HSE gives Zn$_{3}$MoO$_{6}$ (C2) a calculated least direct gap of 3.24 eV. r2SCAN+U predicts that NaCuMnGeO$_{4}$ (I$\bar{4}$) has a calculated least direct gap of 1.07 eV. HSE06+D3 gives ZnCrTiSe3S (P41) a calculated least direct gap of 1.34 eV and a density of 5.18 g/cm³. r²SCAN gives La$_{3}$CuO$_{5}$ (P$\bar{1}$) a calculated least direct gap of 2.72 eV. HSE predicts that Cs2 Hg1 O4 Sn1 (#82) has a calculated least direct gap of 2.50 eV and a calculated band gap with spin-orbit coupling of 2.47 eV. r2SCAN+U predicts that LiFe$_{5}$O$_{4}$F$_{8}$ (Cmmm) has a calculated least direct gap of 2.30 eV. HSE gives Fr$_{4}$SnTe$_{4}$ (P$\bar{4}$3m) a calculated least direct gap of 2.12 eV. r²SCAN predicts that Au$_{2}$RuO$_{5}$ (Imma) has a calculated least direct gap of 0.56 eV. HSE gives SiP$_{2}$O$_{7}$ (P6$_{3}$/m) a calculated least direct gap of 8.19 eV. HSEsol predicts that Ag1 F6 Fr2 Ga1 (#225) has a calculated least direct gap of 4.66 eV, a density of 7.12 g/cm³ and an energy above competing phases of -19 meV/atom. r2SCAN+rVV10 gives Sn$_{6}$SiO$_{8}$ (F$\bar{4}$3m) a calculated least direct gap of 1.91 eV. HSE predicts that KMgIrH6 (P3m1) has a calculated least direct gap of 5.02 eV and a calculated band gap with spin-orbit coupling of 4.70 eV. r²SCAN gives ZrGe2N4 (Pnma) a calculated least direct gap of 2.47 eV. HSE predicts that SiO2 (Pnma) has a calculated least direct gap of 7.62 eV. Experiment gives SiO2 (P42/mnm) an optical gap of 8.75 eV (single crystal, 290 K, optical absorption threshold). HSE gives Ni4VO4(BO3) (P2/m) a calculated least direct gap of 1.63 eV, a density of 5.55 g/cm³ and an energy above competing phases of 50 meV/atom. HSE predicts that Li$_{3}$La$_{3}$As$_{4}$ (I$\bar{4}$3d) has a calculated least direct gap of 0.80 eV and a calculated band gap with spin-orbit coupling of 0.67 eV.